Calculated properties

Formula, Space group, experimental value, Functional, Volume [Å³ per atom]
PtF4, "I41md, #109", "PtF4 (Fdd2): volume 12.71 Å³/atom (293 K, diffraction)", DFT (LDA), 12